Computed values

When ZrNi15Sb4 (space group P4/mmm, #123) is calculated with r2SCAN, the site magnetic moment (max.) is 0.14 μ_B, the magnetization is 0.05 T and the absolute DOS spin polarization at E_F is 17 %. We ran r2SCAN+rVV10 on Nb7Fe6 mu phase and found that its magnetic moment per atom is 0.00 Bohr magnetons per atom. When L21 Pd2MnSb is calculated with r2SCAN, the bulk modulus is 133 GPa. When hardystonite (Ca2ZnSi2O7) is calculated with r2SCAN, the ion-clamped dielectric constant is 2.88, the min ω_opt(Γ) is 54 cm-1 and the maximum zone-center phonon frequency with LO-TO splitting is 1091 cm-1. When the (111) face of LiIrB (space group Fddd, #70) is calculated with the study of adsorption in HSE06+D4 (starting from r2SCAN's structures), the HSE06-D4 E_ad of S is -2.74 eV. We ran HSE06, as a correction to r2SCAN+rVV10 on the (001) surface of AgNbO3 (space group Cmcm) (remark: about 0.4 eV more on a face of like energy; a learned potential puts a cut that couldn't be used 0.21 J/m² lower; the crystal distorts in a learned potential) and found that its HSE06 ionisation potential (IP) is 6.45 eV and its HSE06 electron affinity is 4.09 eV. We ran r2SCAN on the (101) face of Ho2Nb3Si4 (space group Pnma, #62) and found that its work function φ is 3.56 eV. We ran r2SCAN on the (010) face of HgAu2SnSe3S (space group Cm, #8) (remark: on (010), next to Au) and found that its dissociative adsorption barrier of gas-phase H2 (r2SCAN) is 0.911 eV, its r2SCAN dissociative adsorption energy of H2 (adjacent fragments) is 0.62 eV and its energy of the H2 dissociation transition state with the r2SCAN functional is 0.91 eV. We ran r2SCAN on the (111) surface of PbB2Se4 (space group P21/c) and found that its surface energy is 0.17 J/m². We ran r2SCAN on the (021) face of ordered CuIn0.875Ga0.125SeS (space group C2, #5) and found that its surface energy is 0.46 J/m². When Ag2VO2(AsO4) (space group P-1, #2) is calculated with r2SCAN, the ρ is 5.55 g/cc, the ΔE vs. competing phases is 3 meV/atom and the atomisation energy per atom is 4.43 eV per atom. When the (110) face of Cd5OS4 (space group Cmc21, #36) is calculated with HSE06, as a correction to r2SCAN+rVV10 (remark: about 0.4 eV more on a face of like energy), the HSE06 ionisation potential (IP) for the lowest-energy facet is 6.49 eV and the HSE06 electron affinity is 4.94 eV. When the (100) face of Sc2AgSi2 (space group P4/mbm, #127) is calculated with r2SCAN, the surface energy is 1.54 J/m². We ran r2SCANh on Be16Ge8Si7CP32 (space group I-4, #82) and found that its theoretical band gap including spin-orbit coupling is 1.56 eV, its ρ is 2.99 g/cc and its ΔE vs. competing phases is 37 meV/atom. When CuTi5Nb18O36 (space group P1, #1) is calculated with r2SCAN+U, the volume per atom is 13.1 Å³ per atom. We ran HSE06 on SrGeO3 (space group Pm-3m) and found that its volume per atom is 10.9 Å³ per atom. In the lab, SrGeO3 (C2/c) shows a volume of 15.91 Å³/atom (293 K, diffraction).